{"compound": "InGaAl4Bi2Sb4", "space_group": "Cm", "method": "HSE06", "calculated smallest direct gap [eV]": 0.612}
{"compound": "C3H12GaN", "space_group": "R3m, no. 160", "method": "LDA+SOC", "calculated smallest direct gap [eV]": 5.268}
{"compound": "Pb3Be3S2Se4", "space_group": "Cm", "method": "DD-r2SCANH", "calculated smallest direct gap [eV]": 2.237, "median energy of the optical transitions [eV]": 5.453}
{"compound": "In6S7", "space_group": "P21/m", "system": "+1.6% uniaxial strain along [010], other dimensions held", "lab value": "unstrained In6S7 (P21/m): band gap 0.93 eV (optical band-edge spectroscopy)", "method": "HSE06", "calculated smallest direct gap [eV]": 0.877}
{"compound": "MgSc2GeO6", "space_group": "R3, no. 146", "method": "PBEsol", "calculated smallest direct gap [eV]": 4.397}
{"compound": "Cu2C2N2TeSe", "space_group": "P3m1", "method": "r2SCAN50", "calculated smallest direct gap [eV]": 4.740, "median energy of the optical transitions [eV]": 9.059}
{"compound": "Ti3Pd3GeSi2", "space_group": "Imm2, no. 44", "method": "HSE06", "calculated smallest direct gap [eV]": 1.275, "median energy of the optical transitions [eV]": 3.049}
{"compound": "Na2La2SbCl5", "space_group": "I4/mmm", "system": "at 1 GPa", "method": "HSE06+D3(BJ)", "calculated smallest direct gap [eV]": 0.328}
{"compound": "Mg2AlVO6", "space_group": "R3, no. 146", "method": "DSH", "calculated smallest direct gap [eV]": 4.751}
{"compound": "Mg2SnS4", "space_group": "I-42m, no. 121", "system": "(100) plane strained biaxially by +2.4%", "lab value": "unstrained Mg2SnS4 (orthorhombic, Pnma): band gap 2.05 eV (approximate)", "method": "HSE06", "calculated smallest direct gap [eV]": 3.625, "energy relative to the unstrained cell [meV/atom]": 3.377, "mean in-plane stress, positive in tension [GPa]": 0.891}
{"compound": "Rb2AsGeH", "space_group": "P21/m, no. 11", "system": "with the lattice vectors of Rb2AsSnH", "method": "HSE12", "calculated smallest direct gap [eV]": 0.626}
{"compound": "Cd6S4SeTe", "space_group": "Cm, no. 8", "method": "HSE06", "calculated smallest direct gap [eV]": 1.207}